## RuOs₃GeSn₃ [#1]
SCAN results
remark: doubtful: it includes the strain energy of another functional's geometry
formation energy: 0.31 eV per atom

## Au [Im-3m], (110) surface, 11.5 Å film
GGA-PBEsol results
work function: 5.18 eV
measured: Au (fcc, Fm-3m): work function 5.2 eV (single crystal, (110) face)

## SnSb2Te4 [R-3m]
r2SCAN+rVV10 results
mean electron effective mass: 0.10 electron masses

## zinc-blende AlN(110) surface, 4.7 Å thick film
PBE0@PBE results
calculated band gap: 3.53 eV
measured: bulk AlN (zinc blende, F-43m): band gap 5.34 eV (indirect)

## cubic KBH4 [F-43m], (110) surface, 11.9 Å film
HSE06+D3(BJ) results
ionization potential: 7.39 eV

## Ta₂NbC₃ [#139]
PET-OMAD-S (machine-learned potential) results
elastic constant C44: 111.0 GPa

## Li₂TaNbO₆ [#148]
r²SCAN results
remark: doubtful: it includes the strain energy of another functional's geometry
energy of mixing from LiNbO3 and LiTaO3 in the R-3c structure: -1.858 meV/atom

## Si2N2O [Cmc21], (010) surface, 11.0 Å film
r²SCAN results
electron affinity: 3.18 eV

## β-HgS [F-43m], (110) surface, 4.2 Å film
GGA-PBE results
calculated smallest direct gap: 1.277 eV
measured: HgS (F-43m): optical gap 0.54 eV (film, absorption edge from transmission and reflection)

## BN [Fmm2], sheet, 1 layer
LDA results
mean electron effective mass: 0.93 electron masses

## Na₂TaNbO₆ [#146]
GGA-PBEsol results
density: 5.805 g/cm³
mean distance to the nearest neighbour: 2.021 Å
lattice constant a: 5.494 Å
lattice constant c: 13.65 Å
mean distance from Na to its 6 nearest neighbours: 2.509 Å

## Co₂NiSi₆ [#164]
MACE-MPA-0 (machine-learned potential) results
volume: 13.1 Å³ per atom

## Na4TiSnO6 [C2]
GGA-PBEsol results
density: 4.235 g/cm³
mean distance to the nearest neighbour: 2.103 Å
lattice constant a: 5.440 Å
lattice constant b: 9.431 Å
lattice constant c: 11.00 Å
β of the conventional cell: 99.77 °

## TiMoS₄ [#160], substitutional phosphorus impurity at the sulfur site (P_S) (site 2 of 4), 1-in-16 replacement
r2SCAN+D3(BJ) results
substitution energy: 2.39 eV

## thortveitite-type In₂Si₂O₇
optB88-vdW results
volume: 12.4 Å³ per atom
measured: volume 11.89 Å³/atom (300 K, diffraction)

## Ti2N2ClBr [Pmm2], sheet, 1 layer
PBE+D3(BJ) results
remark: doubtful
ionization potential: 6.13 eV